Simulation summary

## TiO2-II [#60], -1.5% biaxial strain in the (001) plane, other dimensions held
LDA results
energy relative to the unstrained cell: 7.850 meV/atom
mean in-plane stress, positive in tension: -8.752 GPa

## strontium oxide (SrO) [#194]
AM05 results
volume: 20.0 Å³/atom
experimental value: SrO (Fm-3m): volume 17.19 Å³/atom (298 K, diffraction)

## barium lanthanum titanium oxide (BaLaTi2O5) [#123]
r²SCAN results
resistivity from phonons at 300 K (in the basal plane): 39.12 μΩ cm
resistivity from phonons at 300 K (along c): 162.8 μΩ cm
electron-phonon coupling constant λ: 0.508
electrons' mean free path at 300 K: 4.694 nm

## PoO2 [Fm-3m], +3% biaxial strain in the (001) plane, other dimensions held
PET-MAD-S 1.6+D3(BJ) (machine-learned potential) results
remark: without LO-TO splitting
highest zone-center phonon: 444 cm-1

## BaY3Pd intermetallic [#221]
LDA results
volume: 32.7 Å³/atom

## Al2SbBi [#115]
GGA-PBEsol results
volume: 30.5 Å³/atom

## HfRhPtAl intermetallic [#119]
GGA-PBEsol results
elastic constant C13: 172.8 GPa
elastic constant C33: 310.5 GPa
elastic constant C44: 72.79 GPa
Drude plasma energy (mean over directions): 2.537 eV
resistivity times mean free path, ρλ (mean over directions): 40.74 10⁻¹⁶ Ω m²
resistivity times mean free path, ρλ (along c): 22.19 10⁻¹⁶ Ω m²

## cesium thallium vanadium selenide (Cs2TlVSe4) [#121], at 2 GPa
DD-r2SCANH results
computed band gap: 2.69 eV

## Ta2V3 intermetallic [#69], at 12 GPa
HSE12s results
remark: without LO-TO splitting
highest zone-center phonon: 302 cm-1

## YZrB4 [P6/mmm], 1 + 1 superlattice
HSE12s results
bulk modulus: 210 GPa

## ZnSc2GeN4 [#82]
r²SCAN results
remark: doubtful
hole mass (harmonic mean over directions): 3.296 m_e

## Sc6Au4AlIn intermetallic [#139]
r²SCAN results
volume: 19.9 Å³/atom

## ScAgSSe [#8], -3% biaxial strain in the (010) plane
PBEsol on HSE06 bands + SOC results
remark: doubtful
electron mobility at 300 K (mean over directions): 55.41 cm²/(V s)
electron mobility at 300 K (in the strained plane, on average): 48.68 cm²/(V s)
electron mobility at 300 K (normal to the strained plane): 68.86 cm²/(V s)
hole mobility at 300 K (mean over directions): 128.5 cm²/(V s)
hole mobility at 300 K (in the strained plane, on average): 94.00 cm²/(V s)
hole mobility at 300 K (normal to the strained plane): 197.5 cm²/(V s)

## HfWNb2C4 [Pmmm]
PET-OMat-S (machine-learned potential) results
lowest optical phonon at the zone centre (negative if imaginary): 81.88 cm⁻¹

## Hf3MoC4 [Pmmm]
HSE results
computed band gap: 0.00 eV

## Ba2AuInO4 [P4/mmm]
SCAN results
median energy of the optical transitions: 7.126 eV